| formula | symmetry | method | remark | ΔH_f [eV per atom] | measured |
|---|---|---|---|---|---|
| In2SbPS6 | Pmn21 | PBEsol+D3 | doubtful: it includes the strain energy of another functional's geometry | -0.51 | - |
| NbTiS3Se | Cm | r²SCAN | doubtful: it includes the strain energy of another functional's geometry | -1.30 | - |
| YN | P63/mmc | HSE06 | doubtful: it includes the strain energy of another functional's geometry | -1.80 | YN (fcc, Fm-3m): formation enthalpy -71.5 kcal/mol (298 K) |
| Lu2Ba3O6 | I4/mmm | HSE06 | doubtful: it includes the strain energy of another functional's geometry | -3.07 | - |
| CuInCa2P2 | P-6m2 | r²SCAN+SOC | - | -0.60 | - |
| Ga2La | Fd-3m | GGA-PBEsol | - | -0.63 | Ga2La (P6/mmm): formation enthalpy -207 kJ/mol, or -0.7151 eV/atom (298.15 K, liquid gallium solution calorimetry) |
| Cd5MgS2Te4 | P3m1 | PET-OMAD-S (machine-learned potential) | - | -0.51 | - |
| CdLa | Cmcm | HSE06 | - | -0.33 | - |
| Ir2TiHf | Imma | PET-OMat-S (machine-learned potential) | - | -0.88 | - |
| MgNi | P4/mmm | RPA@PBEsol | doubtful: it includes the strain energy of another functional's geometry | -0.13 | - |
| AgNi4Sb | C2/m | r²SCAN | - | 0.11 | - |
| ZnMg3S4 | Cmmm | r²SCAN | - | -1.42 | - |
| RbMg4P2Bi | P4/mmm | r²SCAN+D3(BJ) | - | -0.61 | - |
| LuY2La3Sb3P3 | Cm | r²SCAN | - | -1.59 | - |
| Cd2Zn3S3Se2 | R3m | HSE06 | doubtful: it includes the strain energy of another functional's geometry | -0.79 | - |
| InPd2Zr | P63/mmc | HSE06 | - | -0.80 | - |
| Sb2S2Se | R-3m | PET-MAD-S 1.6+D3(BJ) (machine-learned potential) | - | -0.29 | - |
| MoNbSi4C6 | Pmm2 | HSE06 | - | 0.03 | - |
| GaSb | Fm-3m | GGA-PBEsol | - | 0.03 | GaSb (F-43m): formation enthalpy -41.8 kJ/mol (298 K) |
| alpha-PbO2 | Pbcn | MACE-MPA-0 (machine-learned potential) | - | -0.99 | formation enthalpy -265.8 kJ/mol (α, 298 K) |
| HgSn2MgSe4 | P2/m | LDA | doubtful: it includes the strain energy of another functional's geometry | -0.53 | - |
| ZnPd3Ag2 | P4/mmm | LDA | - | -0.25 | - |
| CsAuF4 | Immm | GGA-PBEsol | - | -1.78 | - |
| TaOI3 | C2/m | r²SCAN+D3(BJ) | - | -1.47 | - |